{"formula": "Mg-La-Y compound MgLaY", "case": "slab cut parallel to the (100) plane, approximately 8 Å thick, with Cd on the outermost Mg sites", "xc": "DFT-HSE06", "calculated band gap [eV]": 0.00}
{"formula": "Co-Ni-Cu compound CoNi3Cu2", "sg": "P-3m1", "case": "(0001) surface plane, film thickness 6.1 Å", "xc": "DFT-r2SCAN", "calculated band gap [eV]": 0.00}
{"formula": "Sc2Te3 (scandium sesquitelluride)", "sg": "P21/m", "case": "(010) surface plane, film thickness 4.1 Å", "xc": "HSE12s", "calculated band gap [eV]": 2.09}
{"formula": "Ta2CN", "sg": "Cmc21", "case": "(110) surface plane, film thickness 4.1 Å", "xc": "DFT-HSE06", "calculated band gap [eV]": 0.00}
{"formula": "HfTiSi (hafnium titanium silicide)", "sg": "P-62m", "xc": "DFT-PBEsol", "calculated band gap [eV]": 0.00}
{"formula": "SrCuSF", "sg": "P4/nmm", "case": "(100) surface plane, film thickness 13.6 Å", "xc": "DFT-r2SCAN", "calculated band gap [eV]": 1.94, "experiment": "bulk SrCuSF (P4/nmm): band gap = 3.1 eV"}
{"formula": "Pd-Ag compound Pd7Ag2", "sg": "P-31m", "case": "(10-10) surface plane, film thickness 8.3 Å", "xc": "DFT-HSE06", "calculated band gap [eV]": 0.00}
{"formula": "Y-Sc-Cu-Ga compound YScCu2Ga2", "sg": "P-3m1", "case": "(11-20) surface plane, film thickness 6.4 Å", "xc": "HSE12", "calculated band gap [eV]": 0.00}
{"formula": "Fr2NaInF6 (francium sodium indium fluoride)", "sg": "Fm-3m", "xc": "DFT-HSE06", "calculated band gap [eV]": 7.27}
{"formula": "Pd2Si (dipalladium silicide)", "sg": "Fm-3m", "case": "(111) surface plane, film thickness 13.1 Å", "xc": "DFT-HSE06", "calculated band gap [eV]": 0.00, "experiment": "bulk Pd2Si (P-62m): band gap = 0 eV (a metal, no gap)"}
{"formula": "Ni-Cu-In compound Ni2CuIn2", "sg": "P-3m1", "case": "(10-10) surface plane, film thickness 7.1 Å", "xc": "DFT-r2SCAN", "calculated band gap [eV]": 0.00}
{"formula": "Ba2OHI", "sg": "C2/m", "case": "(100) surface, 6.1 Å film", "xc": "HISS", "calculated band gap [eV]": 4.40}
{"formula": "KNa2Au3As2", "sg": "R-3m", "xc": "DFT-HSE06", "calculated band gap [eV]": 0.75}
{"formula": "Zr3Te2Se", "sg": "Cmcm", "xc": "DFT-PBEsol", "calculated band gap [eV]": 0.00}
{"formula": "Y2SSeH2", "sg": "P-3m1", "case": "(11-20) surface, 9.4 Å film", "xc": "HISS", "calculated band gap [eV]": 3.25}
{"formula": "PtSnNb2S8 (platinum tin niobium sulfide)", "sg": "Pm", "case": "2D sheet, 2L", "xc": "HSEsol", "calculated band gap [eV]": 0.00}
{"formula": "Ta-Nb compound Ta2Nb5", "sg": "I4/mmm", "case": "(110) surface plane, film thickness 4.6 Å", "xc": "DFT-HSE06", "calculated band gap [eV]": 0.00}
{"formula": "Fe-Pt-Pd-Mn compound Fe2Pt2PdMn3", "sg": "C2/m", "xc": "DFT-HSE06", "calculated band gap [eV]": 0.00}
{"formula": "SnZnSSe", "sg": "P3m1", "case": "2D sheet, 2L", "xc": "HISS", "calculated band gap [eV]": 1.72}
{"formula": "Ca-In-Ir-Sn compound CaIn2Ir4Sn4", "case": "slab cut parallel to the (001) plane, roughly 14 angstroms thick, using the ordered phase's crystallographic axes", "xc": "HSE12", "calculated band gap [eV]": 0.00}
{"formula": "Zn4SiGe3O12", "sg": "P-1", "xc": "GW (G₀W₀@r²SCAN)", "calculated band gap [eV]": 4.62}
{"formula": "ZrCo2Al", "sg": "Fm-3m", "case": "(110) surface, 8.5 Å film", "xc": "DFT-PBEsol", "calculated band gap [eV]": 0.00}
{"formula": "Al2InGa3As2Sb4", "sg": "C2", "xc": "DFT-HSE06", "calculated band gap [eV]": 0.00}
{"formula": "In2AlAs2Sb", "sg": "I-4m2", "case": "(100) surface plane, film thickness 4.3 Å", "xc": "DFT-r2SCAN", "calculated band gap [eV]": 1.37}